DFT results

| Compound | Symmetry | Case | experimental value | Functional | Volume per atom [Å3/atom] |
|---|---|---|---|---|---|
| In4AlGaN6 | Pc | 2 + 2 superlattice | - | DFT-PBEsol | 14 |
| tungsten vanadium oxide WVO4 | Pnc2 | - | - | DFT (r2SCAN) | 11 |
| tungsten sulfoselenide (WSeS) | R3m | superlattice, 4/4 stacking | - | GFN1-xTB (tight binding) | 18 |
| Zn6SSe5 | Cm | - | - | PET-MAD-S 1.6 (machine-learned potential) | 22 |
| NbGa3 | I4/mmm | - | volume = 15.65 Å³/atom (293 K, diffraction) | PET-OMat-S (machine-learned potential) | 16 |
| ordered NbMo1.5W1.5 | R-3m | superlattice, 2/2 stacking | - | DFT (LDA) | 16 |
| rubidium sodium gold oxide Rb2NaAuO | P4/mmm | - | - | PBEsol+D3(BJ) | 26 |
| In2B2N2SbAs | R3m | superlattice, 2/2 stacking | - | PET-OMat-S (machine-learned potential) | 16 |